Computed values

Q: What does GGA-PBEsol give for the (11-20) surface of rhombohedral In2Ga3As4Sb (R3m, rhombohedral) (slab thickness = 4.2 Å)?
A: The IP is 5.12 eV.

Task: estimate the HSE03 result for a 2D slab of β-lead(II) oxide (N = 2 layers).
Answer: IP 5.26 eV

Task: estimate the GGA-PBEsol result for the (110) surface of double perovskite Ba2ZnMoO6 (slab thickness = 11.6 Å).
Answer: IP 5.18 eV

Task: estimate the rev-vdW-DF2 result for the (001) surface of tetragonal sodium thioarsenate (P-42_1c, tetragonal) (slab thickness = 7.2 Å).
Answer: IP 6.36 eV

Q: What does GGA-PBEsol give for the (110) surface of zinc-blende indium phosphide (F-43m, cubic) (slab thickness = 22.9 Å)?
A: The IP is 5.17 eV.
When it is measured, the ionisation energy is 5.85 eV ((110) face, photoemission).

Task: estimate the LDA result for a 2D slab of hexagonal aluminum nitride (P-6m2, hexagonal) (N = 3 layers).
Answer: IP 5.35 eV
Experimentally, AlN (P63mc) has an ionisation energy of 9.5 eV (air-exposed epitaxial film, unchanged after sputter and anneal, synchrotron ARUPS).

Q: What does r²SCAN give for a 2D slab of rhombohedral GeSb2STe3 (R3m, rhombohedral) (number of layers: 1) (remark: doubtful)?
A: The IP is 4.61 eV.

Q: What does HSE06@PBE give for the (110) surface of zinc-blende gallium phosphide (F-43m, cubic) (slab thickness = 3.8 Å)?
A: The IP is 6.03 eV.
Measurements on it find an ionisation energy of 6.01 eV ((110) face).